According to MS2, BaPbSn₂O₆ (Amm2) has a calculated minimum vertical band gap of 1.782 eV. When Al0.5In0.5N (alloy, wurtzite, P63mc) is measured, the optical gap is 2.56 eV (film, sputtered on sapphire, degenerate n-type 10^20-10^21 cm-3, Burstein-Moss shifted). At the RPBE+D3 level, InAlN₂ (P3m1) ((0001) plane strained biaxially by +1%, remaining dimensions unchanged) shows a calculated minimum vertical band gap of 1.072 eV. In experiments on MgZn3O4 (alloy, P63mc), the band gap is 3.83 eV (film, optical absorption). At the HSE06@PBE level, MgZn₃O₄ (Pmm2) (at 5 GPa) shows a calculated minimum vertical band gap of 3.104 eV. According to PBE0@PBE, BaPbZr₂O₆ (Amm2) (+4.5% (001) biaxial strain) has a calculated minimum vertical band gap of 5.611 eV. In experiments on unstrained TiO2 (rutile, P42/mnm), the smallest direct gap is 3.2 eV. According to GW (G0W0 from PBE), rutile (TiO₂) (+1% (001) biaxial strain) has a calculated minimum vertical band gap of 3.288 eV. According to r²SCAN+rVV10, GeBiSb₃Te₇ (P3m1) (+1.5% (0001) biaxial strain) has a calculated minimum vertical band gap of 0.394 eV. At the GLLB-SC level, PbSrTi2O6 (P4mm) (+1.5% uniaxial strain along [110]) shows a calculated minimum vertical band gap of 4.212 eV. According to r2SCAN, a freestanding sheet of AgBiPCl (biaxial strain ε_∥ = +1%) has a calculated minimum vertical band gap of 1.019 eV. According to PBEsol, HfZrO4 (Pc) has a calculated minimum vertical band gap of 4.198 eV. At the PBEsol level, a freestanding sheet of BiAs₅Se₂Te₇ shows a calculated minimum vertical band gap of 0.598 eV. At the PBE level, AgAlAs2P2 (C2) (at 1 GPa) shows a calculated minimum vertical band gap of 1.189 eV. According to r2SCAN, Tl2PbO3 (Cmcm) has a calculated minimum vertical band gap of 0.437 eV.